DFT results

When YAcNa<sub>2</sub>Te<sub>2</sub>S<sub>2</sub> (space group P2/m) is calculated with PET-OMat-S (machine-learned potential), the bulk modulus is 31 GPa.
We ran HSE06 on Heusler Rh2CuSn (space group Fm-3m) and found that its electronic DOS in a window of about ±0.2 eV centered on the Fermi energy is 0.293 states/eV per atom and its ⟨v<sub>F</sub>⟩ is 7.095 10⁵ m/s.
When Zn<sub>2</sub>AcPN<sub>4</sub> (space group I-42m) is calculated with r2SCAN, the enthalpy of formation is -0.81 eV/atom.
When Naples yellow (Pb<sub>2</sub>Sb<sub>2</sub>O<sub>7</sub>) (space group Imma) is calculated with HSE06 (remark: without LO-TO splitting), the maximum zone-center phonon frequency (no LO-TO splitting) is 777 cm^-1.
When Zn<sub>2</sub>CdMgS<sub>4</sub> (space group R3m) (-1.2% strain applied along the [11-20] axis) is calculated with PBEsol, the atomic volume is 21.3 Å^3/atom.
We ran PBEsol on Cs2NaTaTe3Se (space group Cm) and found that its average electronic part of the relative permittivity is 5.262 and its orientationally averaged refractive index in the long-wavelength limit is 2.294.
We ran rev-vdW-DF2 on silicon phosphide (SiP) (space group R-3m) (at p = 4.5 GPa) (remark: without LO-TO splitting) and found that its maximum zone-center phonon frequency (no LO-TO splitting) is 558 cm^-1. As measured, SiP (Cmc21) at ambient pressure has a highest zone-centre phonon of 554 cm⁻¹ (polarised Raman).
When Pb<sub>3</sub>CdS<sub>3</sub>Se (space group R3m) is calculated with sX-LDA, the computed bandgap is 1.00 eV.
When KNbO3 (space group Amm2) (+1.6% biaxial strain in the (010) plane) is calculated with r2SCAN, the unit-cell parameter a is 4.029 Å, the length of lattice vector b is 5.670 Å, the cell length c is 5.834 Å, the crystal density is 4.486 g/cm3, the mean nearest-neighbor separation is 2.084 Å and the minimum first-shell coordination distance d<sub>min</sub> of O is 1.867 Å. When KNbO3 (perovskite, Amm2) is measured, a = 4.007 Å (on the paper's own axes). When unstrained KNbO3 (orthorhombic, Amm2) is measured, the density is 4.617 g/cm³.
When PdSbAs (space group Pmn2<sub>1</sub>) ((001)-plane biaxial strain: -0.8%) is calculated with SevenNet-0 (machine-learned potential) (remark: doubtful: it relaxed to a cell whose proportions differ from the given one's by over 8%), the atomic volume is 21.7 Å^3/atom.
We ran r2SCAN on Mo<sub>6</sub>NbTi (space group Amm2) and found that its room-temperature resistivity is 6.5 μΩ·cm.
We ran r2SCAN+SOC on AlGaNbTi (space group Pmmm) ((100)-plane biaxial strain: +2%) and found that its electronic DOS in a window of about ±0.2 eV centered on the Fermi energy is 0.507 states/eV per atom, its ⟨v<sub>F</sub>⟩ is 5.215 10⁵ m/s, its E<sub>strained</sub> − E<sub>unstrained</sub> is 4.366 meV per atom and its mean in-plane stress (negative in compression) is 2.117 GPa.
When Au<sub>2</sub>KSbSe<sub>4</sub> (space group I-42m) is calculated with rev-vdW-DF2, the enthalpy of formation is -0.22 eV/atom.
When ZnNaLi<sub>2</sub>F<sub>6</sub> (space group I4/m) is calculated with PET-MAD-S 1.6 (machine-learned potential) (remark: without LO-TO splitting), the maximum zone-center phonon frequency (no LO-TO splitting) is 640 cm^-1.
We ran HSE06 on InRh<sub>3</sub>Ca<sub>2</sub> (space group R-3m) (remark: without LO-TO splitting) and found that its maximum zone-center phonon frequency (no LO-TO splitting) is 259 cm^-1.
When Pt<sub>2</sub>NbTa (space group C2/m) ((001)-plane biaxial strain: +2.4%) is calculated with r2SCAN+SOC, the electronic DOS in a window of about ±0.2 eV centered on the Fermi energy is 0.820 states/eV per atom, the E<sub>strained</sub> − E<sub>unstrained</sub> is 26.34 meV per atom and the mean in-plane stress (negative in compression) is 10.31 GPa.